Simulation summary

In experiments on unstrained GaInO3 (β-Ga2O3 type, C2/m), the band gap is 3.3 eV (approximate). According to HSE06@PBE, GaInO₃ (space group Cm) (+1.6% uniaxial strain along [001]) has a calculated min. direct gap of 2.797 eV.
According to HSE06, a sheet of GeSSe has a calculated min. direct gap of 1.427 eV.
As measured, unstrained As2S3 (phase not stated) has a smallest direct gap of 2.8 eV (single crystal, absorption). At the HSE06@PBE level, As₂S₃ (space group P1̄) (-2.25% uniaxial strain along [100]) shows a calculated min. direct gap of 2.694 eV.
At the GW (G₀W₀@PBE) level, CO₆Pb₂ (space group C2) shows a calculated min. direct gap of 0.831 eV.
At the PBE0@PBE level, a free-standing 2D crystal of O₂W shows a calculated min. direct gap of 3.267 eV.
According to HSE06@PBE, AgCl₂Li (space group R3̄m) (-0.5% uniaxial strain along [0001]) has a calculated min. direct gap of 4.588 eV.
At the r²SCAN level, InB3P4 (space group P-43m) (remark: doubtful: the gap is so narrow that the bands may be crossed or inverted) shows a calculated min. direct gap of 0.067 eV.
Experimentally, BN (hexagonal layered, P63/mmc) has a smallest direct gap of 6.36 eV (film, 300 K, photocurrent excitation spectroscopy). At the GW (G₀W₀@LDA) level, w-BN (space group P63mc) shows a calculated min. direct gap of 10.37 eV.
In experiments on unstrained BeTe (zinc blende, F-43m), the smallest direct gap is 4.1 eV (300 K, optical reflection). At the GGA-PBE level, wurtzite BeTe (space group P6₃mc) (-3.6% biaxial strain in the (0001) plane) shows a calculated min. direct gap of 2.751 eV.
Experiment gives BaO6SrTi2 (alloy, Pm-3m) a smallest direct gap of 3.96 eV (film, optical transmittance). According to GGA-PBEsol, BaO₆SrTi₂ (space group Pm) has a calculated min. direct gap of 2.329 eV.
According to HSE06, Ba₂O₆SnTi (space group P4/mmm) (-1.5% biaxial strain in the (001) plane) has a calculated min. direct gap of 4.199 eV.
At the PBEsol+U level, Li2PdO2 (space group Immm) (on the lattice of Li2CuO2) shows a calculated min. direct gap of 1.748 eV.
At the HSE06@PBE level, Ge₆SSe₂Te₃ (space group C2) (-1% biaxial strain in the (001) plane) (remark: doubtful: the step to a band edge, which was taken from another method's bands, may not hold here) shows a calculated min. direct gap of 0.586 eV.
According to GGA-PBE, BrCl₃K₄ (space group Pmmm) has a calculated min. direct gap of 4.341 eV.
According to GGA-PBE, Ge3Si3N8 (space group Imm2) (+1.5% uniaxial strain along [100]) has a calculated min. direct gap of 2.030 eV.
According to HSE06@PBE, Na₄S₄Sn (space group P4̄2₁c) (-2% uniaxial strain along [110]) has a calculated min. direct gap of 3.034 eV.
At the LDA level, BrClIn₂O₂ (space group Pmm2) (+0.75% shear strain between [100] and [001]) shows a calculated min. direct gap of 1.977 eV.
According to HSE06, CdClHgP (space group P3m1) has a calculated min. direct gap of 0.163 eV.
In the lab, BaBrI (Pnma) at ambient pressure shows a band gap of 5.58 eV (measured exciton peak). According to GW (G₀W₀@LDA), BaBrI (space group F4̄3m) (at 4 GPa) has a calculated min. direct gap of 5.723 eV.
According to PBEsol+D3(BJ), Ga₃InS₂Se₂ (space group P3m1) has a calculated min. direct gap of 0.830 eV.
According to GGA-PBEsol, InGa6AlN8 (space group P-42m) (+2.4% biaxial strain in the (001) plane) has a calculated min. direct gap of 1.261 eV.
In experiments on AlN (F-43m), the smallest direct gap is 5.93 eV (film, spectroscopic ellipsometry). According to r²SCAN, AlN (space group F4̄3m) has a calculated min. direct gap of 4.893 eV.
In the lab, unstrained ZnSe0.5Te0.5 (alloy, F-43m) shows a band gap of 2.3 eV. According to PBE0@PBE, SeTeZn₂ (space group R3m) (-2% uniaxial strain along [0001]) has a calculated min. direct gap of 2.155 eV.
According to HSE06@PBE, MgHgS2 (space group P-4m2) (-3.6% biaxial strain in the (001) plane) has a calculated min. direct gap of 2.114 eV.